{"formula": "Cs₂PuO₂Br₄", "sg": "C2/m", "xc": "HSE12s", "calculated bandgap [eV]": 2.44}
{"formula": "ZrNbCAs", "sg": "P-3m1", "case": "(11-20) surface, 5.0 Å film", "xc": "HSE12s", "calculated bandgap [eV]": 0.00}
{"formula": "TaMn4Al3", "sg": "P4/mmm", "case": "(110) surface, 4.2 Å film", "xc": "HSE", "calculated bandgap [eV]": 0.00}
{"formula": "Sr₂NiH₅", "sg": "I4mm", "case": "(100) surface, 7.8 Å thick layer", "xc": "HSE", "calculated bandgap [eV]": 0.00}
{"formula": "RhMn3Te8", "sg": "R-3m", "xc": "r²SCAN", "calculated bandgap [eV]": 0.00}
{"formula": "Re₆Fe₆AlGa₃", "sg": "Fmm2", "xc": "GGA-PBEsol", "calculated bandgap [eV]": 0.00}
{"formula": "ZrW2Mo3N6", "sg": "P312", "xc": "HSE", "calculated bandgap [eV]": 0.00}
{"formula": "Au₄Ag₅In", "case": "(100)-oriented film, with a thickness of about 7 Å, orientation given in the ordered crystal's own axes", "xc": "HSE", "calculated bandgap [eV]": 0.00}
{"formula": "Co2Ni2GeSi3", "sg": "Fmm2", "case": "(110) surface, 4.4 Å film", "xc": "HSE", "calculated bandgap [eV]": 0.00}
{"formula": "Al₂BPAs₂", "sg": "P3m1", "case": "(112̄0) surface, 3.7 Å thick layer", "xc": "HSE", "calculated bandgap [eV]": 1.24}
{"formula": "Ba2Pt2Al", "sg": "R-3m", "case": "(11-20) surface, 6.5 Å film", "xc": "r²SCAN", "calculated bandgap [eV]": 0.00}
{"formula": "KAlSe₂", "sg": "C2/c", "xc": "MN12-SX", "calculated bandgap [eV]": 3.35}
{"formula": "Ca₈SnPbO₁₀", "sg": "P4", "xc": "HSE", "calculated bandgap [eV]": 3.09}
{"formula": "Heusler MnCo₂Ge", "experiment": "band gap = 0 eV (L21 Heusler, metallic, no gap)", "xc": "r²SCAN", "calculated bandgap [eV]": 0.00}
{"formula": "ZrPd2Zn2", "case": "(100) film, about 11 Å thick (on the ordered crystal's own axes), with Au for the outermost Pd", "xc": "HSE", "calculated bandgap [eV]": 0.00}
{"formula": "In₂GaAl₂P₃Sb₂", "sg": "C2", "xc": "N12-SX", "calculated bandgap [eV]": 1.48}
{"formula": "ordered In₀.₅Ga₀.₅S", "sg": "C2/c", "case": "(001) surface, 11.9 Å thick layer", "xc": "MGGAC", "calculated bandgap [eV]": 1.53}
{"formula": "ordered In₀.₂Ga₀.₈Sb", "sg": "I4̄", "case": "(100) surface, 14.7 Å thick layer", "xc": "HISS+SOC", "calculated bandgap [eV]": 1.09}
{"formula": "AlBNP", "sg": "P3m1", "xc": "HSE", "calculated bandgap [eV]": 2.12}
{"formula": "Hf₃Ti₃Ge₂Si", "sg": "P6̄2m", "case": "(101̄0) surface, 18.1 Å thick layer", "xc": "optB86b-vdW", "calculated bandgap [eV]": 0.00}
{"formula": "Sr₂Ni₃", "sg": "P3̄m1", "case": "(101̄0) surface, 10.5 Å thick layer", "xc": "r2SCAN+rVV10", "calculated bandgap [eV]": 0.00}
{"formula": "SbVO₄", "sg": "Pbcn", "xc": "M06-SX", "calculated bandgap [eV]": 3.84}
{"formula": "Zr3VTe8", "sg": "R-3m", "case": "sheet, 1 layer", "xc": "HISS", "calculated bandgap [eV]": 0.00}
{"formula": "Pt2CuIn4", "sg": "R-3m", "xc": "HSEsol", "calculated bandgap [eV]": 0.00}